{"formula": "GdPd3Ga2", "sg": "P6/mmm", "xc": "PBE+U", "mean atomic volume [Å^3/atom]": 18.4}
{"formula": "hexagonal GaTe", "experimental value": "GaTe (C2/m): volume 29.94 Å³/atom (diffraction)", "xc": "PBE+D3(BJ)", "mean atomic volume [Å^3/atom]": 30.0}
{"formula": "trigonal ZnCuSSe", "sg": "P3m1", "case": "under biaxial strain of -1% in the (10-10) plane", "xc": "DFT-PBE", "mean atomic volume [Å^3/atom]": 20.4}
{"formula": "cubic TiPbO3", "case": "Pmmm initial structure", "experimental value": "TiPbO3 (P4mm): volume 12.66 Å³/atom (90 K, diffraction)", "xc": "MACE-MPA-0 (machine-learned potential)", "mean atomic volume [Å^3/atom]": 12.6}
{"formula": "K3RbNa4Te4", "sg": "P-43m", "xc": "DFT-PBEsol", "mean atomic volume [Å^3/atom]": 38.9}
{"formula": "orthorhombic GaMg6Sb", "sg": "Pmm2", "xc": "PET-OMAD-S (machine-learned potential)", "mean atomic volume [Å^3/atom]": 21.6}
{"formula": "orthorhombic Li2GeO3", "sg": "Cmc2_1", "case": "under biaxial strain of +1% in the (010) plane", "experimental value": "unstrained Li2GeO3 (Cmc21): volume 10.66 Å³/atom (diffraction)", "xc": "rigid-ion Morse (force field)", "mean atomic volume [Å^3/atom]": 11.1}
{"formula": "rhombohedral CsBrF6", "sg": "R-3", "experimental value": "volume 17.48 Å³/atom (diffraction)", "xc": "DFT-PBEsol", "mean atomic volume [Å^3/atom]": 18.1}
{"formula": "rhombohedral GaCuO2", "sg": "R3m", "experimental value": "GaCuO2 (R-3m): volume 11.32 Å³/atom (diffraction)", "xc": "PET-OMAD-S (machine-learned potential)", "mean atomic volume [Å^3/atom]": 11.9}
{"formula": "calcite-type InBO3", "sg": "R-3c", "case": "-1% biaxial strain in the (0001) plane", "experimental value": "unstrained InBO3 (R-3c): volume 10.36 Å³/atom (296 K, diffraction)", "xc": "DFT-PBEsol", "mean atomic volume [Å^3/atom]": 10.4}
{"formula": "cubic PdCd", "sg": "Pm-3m", "experimental value": "PdCd (P4/mmm): volume 16.64 Å³/atom (diffraction)", "xc": "DFT (r2SCAN)", "mean atomic volume [Å^3/atom]": 17.0}
{"formula": "trigonal SiC", "sg": "P3m1", "case": "external pressure of 1.5 GPa", "experimental value": "SiC (R3m) at ambient pressure: volume 10.36 Å³/atom (diffraction)", "xc": "DFT-PBE", "mean atomic volume [Å^3/atom]": 10.4}